Task: estimate the PBEsol result for Pd₂BiTe₃ [P3̄m1] (remark: without LO-TO splitting).
Answer: ω_max(Γ) 189 1/cm

Task: estimate the PET-OMat-S (machine-learned potential) result for MoNi₃ [Pmmm] (remark: without LO-TO splitting).
Answer: ω_max(Γ) 262 1/cm

Task: estimate the SevenNet-0 (machine-learned potential) result for MgAs2O6 [P-421m] (remark: without LO-TO splitting).
Answer: ω_max(Γ) 863 1/cm

Q: What does r²SCAN give for willemite-type Zn₂GeO₄ (remark: without LO-TO splitting)?
A: The ω_max(Γ) is 798 1/cm.
Experimentally, it has a highest zone-centre phonon of 802 cm⁻¹ (micro-Raman).

Task: estimate the r2SCAN+rVV10 result for CSe₂ [P4₂/mnm] (external pressure of 1.5 GPa) (remark: without LO-TO splitting).
Answer: ω_max(Γ) 1297 1/cm

Q: What does PBEsol give for Hf₆AlGa₂N₃ [C2/m] (remark: without LO-TO splitting)?
A: The ω_max(Γ) is 551 1/cm.

Q: What does PBEsol give for Ca₂ZnO₃ [P3̄m1] (remark: without LO-TO splitting)?
A: The ω_max(Γ) is 516 1/cm.

Q: What does PET-OMat-S (machine-learned potential) give for Ir₂Co₃ [I4/mmm] (remark: without LO-TO splitting)?
A: The ω_max(Γ) is 240 1/cm.

Task: estimate the PET-OMat-S (machine-learned potential) result for YCuZnAl₂ [I4mm] (remark: without LO-TO splitting).
Answer: ω_max(Γ) 304 1/cm

Task: estimate the SevenNet-0 (machine-learned potential) result for CaTiPb₂O₆ [F4̄3m] (remark: without LO-TO splitting).
Answer: ω_max(Γ) 804 1/cm

Task: estimate the MACE-MPA-0 (machine-learned potential) result for Sc₂Rh₄PbAl [P4/mmm] (remark: without LO-TO splitting).
Answer: ω_max(Γ) 298 1/cm

Task: estimate the SevenNet-l3i5 (machine-learned potential) result for ordered In₀.₅Al₀.₅Se [C2/c] (remark: doubtful: it relaxed to a cell whose proportions differ from the given one's by over 8%; without LO-TO splitting).
Answer: ω_max(Γ) 385 1/cm

Task: estimate the PBEsol result for ordered GeS₀.₅Te₀.₅ [R3m] (remark: without LO-TO splitting).
Answer: ω_max(Γ) 207 1/cm

Q: What does PET-OMat-S (machine-learned potential) give for B₆NSb₅ [Pmm2] (remark: without LO-TO splitting)?
A: The ω_max(Γ) is 890 1/cm.

Q: What does r²SCAN give for YPo [P63/mmc] (remark: without LO-TO splitting)?
A: The ω_max(Γ) is 149 1/cm.

Q: What does GAM give for LiNbRuPb [F4̄3m] (remark: without LO-TO splitting)?
A: The ω_max(Γ) is 425 1/cm.